Computed values

With DFT (r2SCAN), we obtain for Ba2FeSiO6 (P2_1, monoclinic) an average volume per atom of 16.5 A^3/atom.
Calculations on Li2SCl6 (P4_2/mnm, tetragonal) with r2SCAN+rVV10 yield an average volume per atom of 20.5 A^3/atom.
Calculations on VO2 (Pmn21) with PBE+U yield an average volume per atom of 10.1 A^3/atom. As measured, VO2 (P21/c) has a volume of 9.84 Å³/atom (diffraction).
With DFT (r2SCAN), we obtain for AgPdO3 (Im-3) an average volume per atom of 11.1 A^3/atom.
With r2SCAN+rVV10, we obtain for Tl2Ag2HfSe4 (C2/m, monoclinic) an average volume per atom of 24.3 A^3/atom.
Calculations on Rb2HfO3 (Cmc2_1, orthorhombic) with r2SCAN+rVV10 yield an average volume per atom of 22.6 A^3/atom.
Calculations on Ag3P2O7 (Cmm2, orthorhombic) with DFT (r2SCAN) yield an average volume per atom of 15.6 A^3/atom.
Calculations on Ca2CdSb2 (Cmc21) with r2SCAN+rVV10 yield an average volume per atom of 29.3 A^3/atom. In the lab, Ca2CdSb2 (Pnma) shows a volume of 29.25 Å³/atom (120 K, diffraction).
Calculations on rock salt manganese sulfide with DFT (PBE) yield an average volume per atom of 16.9 A^3/atom. When MnS (Fm-3m) is measured, the volume is 17.82 Å³/atom (diffraction).
Calculations on LiScPtSn (F-43m, cubic) with DFT (PBE) yield an average volume per atom of 17.4 A^3/atom.
With r2SCAN+rVV10, we obtain for NaInZr2O6 (R-3) an average volume per atom of 14.6 A^3/atom.
Calculations on Ba2ZnPuO6 (Fm-3m) with DFT (r2SCAN) yield an average volume per atom of 14.4 A^3/atom.
Calculations on Li2GeWO6 (R3, rhombohedral) with DFT (r2SCAN) yield an average volume per atom of 10.2 A^3/atom.
Calculations on LiYBi2 (P4/nmm, tetragonal) with DFT (r2SCAN) yield an average volume per atom of 26.4 A^3/atom.
With DFT (r2SCAN), we obtain for CsAu2Sb (Fd-3m, cubic) an average volume per atom of 51.9 A^3/atom.
With DFT (r2SCAN), we obtain for NaPdSn (I-42m, tetragonal) an average volume per atom of 23.9 A^3/atom.
With DFT (r2SCAN), we obtain for TlVO3 (thallium metavanadate) (Cm, monoclinic) an average volume per atom of 16.2 A^3/atom.
With DFT (PBEsol), we obtain for NiNbS2 (P6_3mc, hexagonal) an average volume per atom of 15.2 A^3/atom.
With DFT (r2SCAN), we obtain for Co9Ni4H3 (R-3m, rhombohedral) an average volume per atom of 9.1 A^3/atom.
With DFT (PBE), we obtain for Te (tellurium) (Pm-3m, cubic) an average volume per atom of 32.8 A^3/atom. In experiments on Te (P3221), the volume is 33.77 Å³/atom (diffraction).
Calculations on CdI2-type silicon disulfide (P-3m1, trigonal) with rev-vdW-DF2 yield an average volume per atom of 18.2 A^3/atom. In the lab, SiS2 (I-42d) shows a volume of 21.34 Å³/atom (diffraction).
Calculations on CeZrCSe (P6_3mc, hexagonal) with DFT (PBE) yield an average volume per atom of 18.8 A^3/atom.
Calculations on Rb2AgBSe4 (Cm, monoclinic) with r2SCAN+rVV10 yield an average volume per atom of 29.8 A^3/atom.
Calculations on Mn7O8 (I-4, tetragonal) with r2SCAN+U yield an average volume per atom of 13.0 A^3/atom.